Computed values

1. Hf2 S6 Sn1 (C2/m), free-standing 2D crystal, 1L: LDA EA 5.77 eV
2. Bi2 In1 Sb1 Te6, free-standing 2D crystal: GGA-PBE (remark: doubtful) EA 4.56 eV
3. CdMnSe2 (R3m), (11-20) surface, 4.3 Å film: GGA-PBE EA 4.18 eV
4. ScInSe3 (P3m1), sheet, 1 layer: rev-vdW-DF2 (remark: doubtful) EA 4.24 eV
5. Bi1 Sb3 Se2 Te4 (Cm), (010) face, 8.4 Å thick: revPBE EA 3.96 eV
6. H6 Li1 Na1 Si1 (F-43m), (110) face, 5.0 Å thick: LDA EA 2.86 eV
7. P1 Sn1 Sr1, (001) surface slab, roughly 9 angstroms thick, using the ordered phase's crystallographic axes, outermost tin atoms replaced by indium: WC EA 4.56 eV
8. Ga2AlP2As (P3m1), (11-20) surface, 7.8 Å film: PBE0@PBE EA 3.64 eV
9. NaCl-type BaTe, (110) face, 7.5 Å thick: GGA-PBE EA 2.70 eV; vs expt.: BaTe (cubic, Fm-3m): electron affinity = 1.43 eV (298 K)
10. ZrNF (F-43m), (110) surface, 5.5 Å film: GGA-PBEsol EA 2.39 eV
11. Bi3 Sb1 Se1 Te5 (Cm), (010) face, 8.6 Å thick: HSE06+D3(BJ) EA 4.01 eV
12. orthorhombic GeS, free-standing 2D crystal, 3-layer stack: rev-vdW-DF2 EA 3.75 eV; vs expt.: GeS (Pnma): electron affinity = 4.11 eV (photoemission ionisation energy minus band gap)
13. Ge4Si (C2/m), (100) surface, 5.7 Å film, hydrogen-capped: HSE06@PBE EA 2.98 eV
14. ordered Mg<sub>0.25</sub>Zn<sub>0.75</sub>O (Cm), (010) face, 4.9 Å thick: GGA-PBEsol EA 3.92 eV
15. h-MgO, (11-20) face, 8.7 Å thick: GGA-PBE EA 2.19 eV; vs expt.: MgO (Fm-3m): electron affinity = 1 eV
16. La1 Nb1 O4 (I4<sub>1</sub>/a), (001) face, 8.6 Å thick: WC EA 2.97 eV
17. Mg2CdZnS4 (P3m1), (11-20) surface, 8.1 Å film: RPBE EA 3.18 eV
18. Cd2 Cl1 P1 (P3m1), (11-20) face, 4.3 Å thick: HSE03 EA 3.49 eV
19. ordered Cd<sub>0.25</sub>Zn<sub>0.75</sub>O (P3m1), (11-20) face, 8.2 Å thick: HSE06@PBE EA 4.76 eV
20. 3R-MoSSe (R3m), sheet, 4 layers: optB86b-vdW (remark: doubtful) EA 3.77 eV
21. 4H-SnS<sub>2</sub>, free-standing 2D crystal, 5-layer stack: LDA (remark: doubtful) EA 5.70 eV; vs expt.: SnS2 (P-3m1): electron affinity = 4.16 eV (single crystal, 300 K, slight surface contamination, possible band bending, XPS and IPES)
22. rhombohedral GeSe, free-standing 2D crystal, 2-layer stack: HSE06@PBE (remark: doubtful) EA 4.34 eV; vs expt.: GeSe (Pnma): electron affinity = 4.27 eV (ionisation energy less the band gap)
23. Co2 Nb1 Sb2 Sc1 (R3m), (11-20) face, 4.2 Å thick: GGA-PBE EA 3.60 eV
24. pyrite-type PtSb<sub>2</sub> (Pa-3), (001) face, 6.5 Å thick: r²SCAN EA 4.56 eV